formula  space group  case  functional  remark  result  experiment
Pb2SnSe2Te  Immm  -  LDA  -  volume 28.2 Å³ per atom  -
ThTeF2  Pmmn  -  SevenNet-0+D3(BJ) (machine-learned potential)  -  volume 19.3 Å³ per atom  -
MgCd2HgSe4  I-42m  +2.4% biaxial strain in (001), no Poisson relaxation  PBEsol  -  energy relative to the unstrained cell 9.999 meV/atom; mean in-plane stress, positive in tension 2.285 GPa  -
CsKOsO4  I-4  -  HISS+SOC  -  lowest optical phonon at the zone centre (negative if imaginary) 58.12 cm⁻¹  -
stannite Cu2ZnSiTe4  -  6 GPa  HSE06  -  calculated smallest direct gap 1.396 eV  Cu2ZnSiTe4 (stannite, I-42m) at ambient pressure: band gap 1.47 eV (300 K, direct)
Mg2Ga2S2Se3  P-3m1  -  r²SCAN+D3(BJ)-ATM  -  volume 22.0 Å³ per atom  -
SrZrP2O8  C2/m  -  r²SCAN+D3(BJ)  -  lowest optical phonon at the zone centre (negative if imaginary) -44.58 cm⁻¹; mean electronic relative permittivity 2.920; long-wavelength refractive index (mean over directions) 1.709  -
In3GaSe4I4  P1  -  PET-OMat-S+D3(BJ) (machine-learned potential)  -  volume 33.1 Å³ per atom  -
Ni5AuAg2  Fmm2  -  HISS  -  calculated band gap 0.00 eV  -
ordered Sr0.5Ca0.5Se3  P-4  -  TASK  -  calculated band gap 1.68 eV  -
FeSi  Pm-3m  biaxial ε∥ = -2%, (111) plane  r²SCAN  without LO-TO splitting  highest zone-center phonon frequency 386 cm⁻¹  unstrained FeSi (cubic, P213): highest zone-centre phonon 466 cm⁻¹ (single crystal, 20 K, infrared reflectivity with Kramers-Kronig analysis)
B2 NiAl  Pm-3m  +1% uniaxial strain along [110]  HSE06  -  density of states within about 0.2 eV of the Fermi level 0.301 states/eV per atom; mean Fermi velocity 9.590 10⁵ m/s; energy relative to the unstrained cell 0.764 meV/atom; uniaxial stress, positive in tension 1.936 GPa  -
CsCaCl3  P4/mbm  -  MS1  -  volume 32.7 Å³ per atom  -
HfNb3Ti2N6  P3m1  -  r²SCAN  -  formation energy -1.56 eV per atom  -
NiCuAs  P4/nmm  -  SevenNet-l3i5 (machine-learned potential)  doubtful: it relaxed to a cell whose proportions differ from the given one's by over 8%  lowest optical phonon at the zone centre (negative if imaginary) 51.99 cm⁻¹  -
Ag2Ga2SeSTe2  C2  biaxial ε∥ = -0.5%, (001) plane  r²SCAN  -  energy relative to the unstrained cell 0.306 meV/atom; mean in-plane stress, positive in tension -0.365 GPa  -
Mg2ZnCdIn2  P-4m2  -  vdW-DF-cx  doubtful: it includes the strain energy of another functional's geometry  energy of mixing from MgZnIn and MgCdIn in the F-43m structure -0.734 meV/atom  -
SrYRu2Ge2  P4mm  same cell size and shape as SrCaRu2Ge2  r²SCAN  -  mean distance to the nearest neighbour 2.689 Å; mean distance from the Y site to its 9 nearest neighbours 3.032 Å  -
ordered La2Se2.5S0.5  P-1  -  PBEsol  without LO-TO splitting  highest zone-center phonon frequency 229 cm⁻¹  -
K3GaP2O8  C2/m  -  r²SCAN  without LO-TO splitting  highest zone-center phonon frequency 1138 cm⁻¹  -
In4BAs2PSb2  Cm  -2.4% biaxial strain in (001), no Poisson relaxation  r²SCAN  without LO-TO splitting  highest zone-center phonon frequency 596 cm⁻¹  -
B2PAs  Pmc21  biaxial ε∥ = +1.2%, (001) plane  r²SCAN-L  -  energy relative to the unstrained cell 4.433 meV/atom; mean in-plane stress, positive in tension 4.782 GPa  -
Mg4CdSSe4  Imm2  -  r²SCAN+D3(BJ)  -  hole mass (harmonic mean over directions) 0.551 m_e  -
Ca2BiBr  R-3m  uniaxial strain ε = +1% along [0001]  LDA  -  calculated smallest direct gap 0.496 eV  -
ZrHgS2  R-3m  -  AM05  -  volume 22.8 Å³ per atom  -
Y3PdZn2  P-3m1  -  PET-OMAD-S (machine-learned potential)  -  bulk modulus 73 GPa  -
LaLuS2  R3m  -  PET-OMat-S (machine-learned potential)  -  bulk modulus 83 GPa  -
Cd2OTe  I-42d  biaxial ε∥ = +1.5%, (001) plane  PET-OMat-S (machine-learned potential)  -  energy relative to the unstrained cell 0.841 meV/atom; mean in-plane stress, positive in tension 0.391 GPa  -
kotulskite (PdTe)  -  uniaxial strain ε = -2.25% along [0001]  LDA  -  density of states within about 0.2 eV of the Fermi level 0.524 states/eV per atom; mean Fermi velocity 5.796 10⁵ m/s  -
CuBr3  R-3m  same cell size and shape as AgBr3  PET-OMAD-S (machine-learned potential)  without LO-TO splitting  highest zone-center phonon frequency 151 cm⁻¹  -
Pt3Si2  Cmcm  -  PBEsol  -  formation energy -0.69 eV per atom  -
BaTa2O6  P-31m  -  PET-OMat-S (machine-learned potential)  -  shear modulus (Hill average) 35.65 GPa; Young's modulus (Hill average) 94.26 GPa; elastic constant C11 203.9 GPa; elastic constant C12 106.9 GPa; elastic constant C13 44.86 GPa; elastic constant C33 90.86 GPa  -